First-principles data

| Crystal | Symmetry | Case | Method | Remark | Result | experimental value |
|---|---|---|---|---|---|---|
| Ti2Al | Pnma | (010) surface, 9.0 Å film | PBEsol | - | WF 4.44 eV | - |
| Ag8Sn(001) | I4/mmm, no. 139 | 6.1 Å thick | r2SCAN+SOC | doubtful: it includes the strain energy of another functional's geometry | surface formation energy 0.93 J/m2 | - |
| Mn3Ir2Se8 | C2/m, no. 12 | - | r2SCAN+rVV10 | not the ground state; doubtful: it includes the strain energy of another functional's geometry | formation energy per atom -0.52 eV/atom | - |
| Ag2Te3 | Immm, no. 71 | - | r2SCAN | - | a-axis length 3.265 Å; unit-cell edge length b 8.787 Å; c lattice constant 10.05 Å; calculated density 6.895 g/cc; mean distance to the closest neighbouring atom 2.799 Å; minimum interatomic distance 2.776 Å | - |
| K4H3F(100) | I4/mmm, no. 139 | 11.0 Å thick | PBEsol | - | surface formation energy 0.15 J/m2 | - |
| Pb5SnSe5S | Pm, no. 6 | - | HSE06 | - | enthalpy of mixing ΔH_mix from the P2/m end members Pb5SnS6 and Pb5SnSe6 3.498 meV atom⁻¹ | - |
| LaYCu2O4 | P-3m1 | N substituting for O (site 2 of 2), 1 in 16 | r2SCAN | - | total magnetic moment per cell 1 μB; largest atomic spin magnetic moment 0.343 μB | - |
| Ir3RhAl12 | Imm2, no. 44 | - | LDA | doubtful: it includes the strain energy of another functional's geometry | enthalpy of mixing ΔH_mix from the P63/mmc end members IrAl3 and RhAl3 1.805 meV atom⁻¹ | - |
| Hf4SbAs2P(11-20) | P-6m2, no. 187 | 9.4 Å thick | PBEsol | - | electronic DOS in a window of about ±0.2 eV centered on the Fermi energy 0.545 states/eV per atom | - |
| Cs2KRhF6 | Fm-3m | - | HSE06 | - | computed band gap Eg 4.66 eV | - |
| AgCu9(010) | C2/m, no. 12 | 5.4 Å thick | EAM (force field) | - | surface formation energy 1.27 J/m2 | - |
| CaCdPb | P-62m, no. 189 | - | LDA | - | electronic DOS in a window of about ±0.2 eV centered on the Fermi energy 0.222 states/eV per atom | - |
| SnGeIn4Se8 | R3m, no. 160 | neutral Sn-on-In antisite defect (6-fold site), 28 atoms per supercell, pure elements as reference | HSE06 | doubtful: it includes the strain energy of another functional's geometry | formation enthalpy 0.77 eV | - |
| KScTeS | C2/m | - | WC | - | formation energy per atom -1.61 eV/atom | - |
| BaMgCu2 | P63/mmc | (10-10) surface, 7.8 Å film | r2SCAN | - | mean distance to the closest neighbouring atom 2.657 Å; film thickness (nucleus to nucleus) 6.546 Å; minimum interatomic distance 2.454 Å | - |
| Na2MnSiSe4 | P-4, no. 81 | - | PBEsol+SOC | - | largest atomic spin magnetic moment 4.192 μB; maximum absolute local orbital moment 0.014 μB | - |
| Sn4Ge2STe5 | P3m1, no. 156 | - | HSE06 | - | computed largest spacing between adjacent energy levels near the Fermi level 0.477 eV; computed energy gap between occupied and unoccupied states 0.477 eV | - |
| AgInGeO4(100) | I-4, no. 82 | 5.4 Å thick | SOGGA | - | computed band gap Eg 0.98 eV | - |
| FeIr2Ni | I-4m2 | (100) surface, 3.6 Å film | r2SCAN | - | WF 4.91 eV | - |
| FeAuZn | P4/nmm, no. 129 | Al incorporated on the Fe sublattice, 1/8 substitution | HSE06 | - | electronic DOS in a window of about ±0.4 eV centered on the Fermi energy 0.297 states/eV per atom; spin polarization near the Fermi level -21.54 %; total magnetic moment per cell 20.05 μB; largest atomic spin magnetic moment 3.133 μB | - |
| Y2Cu2Ga | C2/m, no. 12 | neutral Ga-on-Y antisite defect, 35 atoms per supercell, pure elements as reference | PET-OMat-S (machine-learned potential) | - | formation enthalpy 0.72 eV | - |
| KHI2(100) | I4/mcm, no. 140 | 11.8 Å thick | HSE06 | - | computed band gap Eg 4.80 eV | - |
| Ru2IrCo4 | R3m | (11-20) surface, 3.9 Å film | vdW-DF-C09 | - | WF 4.32 eV | - |
| L21 ScCo2Sn | - | - | PBEsol | - | electronic DOS in a window of about ±0.4 eV centered on the Fermi energy 0.550 states/eV per atom; spin polarization near the Fermi level 31.34 %; largest atomic spin magnetic moment 0.620 μB | ordered moment = 0.55 μB (for Co, magnetization at 5 K) |
| L12 Au3Cu | - | Ga incorporated on the Cu sublattice, with 25% gallium | rVV10 | - | electronic DOS in a window of about ±0.4 eV centered on the Fermi energy 0.321 states/eV per atom | - |
| Fe4Pt5(110) | I4/mmm, no. 139 | 11.4 Å thick | PBEsol | - | surface formation energy 2.60 J/m2 | - |
| Mg2AuAg | - | (110) film, about 9 Å thick, with Cu for the outermost Ag | PBEsol | - | WF 3.97 eV | - |
| WTi2VO8 | Cmmm, no. 65 | N incorporated on the O sublattice (next to 2 Ti and 1 V), 1/16 substitution | r2SCAN | not the ground state | electronic DOS in a window of about ±0.4 eV centered on the Fermi energy 0.265 states/eV per atom; spin polarization near the Fermi level 54.57 %; total magnetic moment per cell 5 μB; largest atomic spin magnetic moment 1.784 μB | - |
| RhNi3Ge4 | Pm | neutral Rh vacancy, 32-atom cell | vdW-DF2 | - | electronic DOS in a window of about ±0.4 eV centered on the Fermi energy 0.346 states/eV per atom | - |
| Ge5Se6 | C2/m, no. 12 | - | PBEsol | - | volume 21.8 Å³/atom | - |
| VAlO3(100) | P2_1/m, no. 11 | 9.8 Å thick | vdW-DF2 | not the ground state; doubtful: it includes the strain energy of another functional's geometry | surface formation energy 1.47 J/m2 | - |
| YCuBC(100) | P4/nmm, no. 129 | 5.3 Å thick | LDA | doubtful: it includes the strain energy of another functional's geometry | surface formation energy 2.27 J/m2 | - |